Ti2IrAl5 (space group C2/m) by TM → volume per atom 15 Å³ per atom
NaSbF6 (space group Fm-3m) by DFT (PBEsol) → lattice parameter a 8.382 Å, ρ_calc 2.918 g/cm3, average nearest-neighbor distance ⟨dNN⟩ 1.952 Å; vs experiment: a = 8.184 Å (powder X-ray diffraction)
ZnSnSCl2 (space group Cmcm), +0.8% uniaxial strain along [001] by DFT (LDA) → calculated Eg 2.1 eV
FeIrNiAl (space group Pmmm) by PET-OMat-S (machine-learned potential) → bulk elastic modulus 188 GPa
Ag4Zn2TiGeS8 (space group C2) by SevenNet-0 (machine-learned potential) (remark: without LO-TO splitting) → highest optical phonon frequency at Γ 382 cm⁻¹
ordered In0.2Al0.8P0.4As0.6 (space group I-4m2) by r²SCAN+SOC → hole effective mass (harmonic mean over directions) 0.298 m0
CuGa2PSe2 (space group I-4m2) by hybrid DFT (HSE06) → calculated Eg 1.3 eV
CuNCO (space group Cm), +1.2% uniaxial strain along [010] by DFT (r2SCAN) → calculated minimum vertical band gap 2.805 eV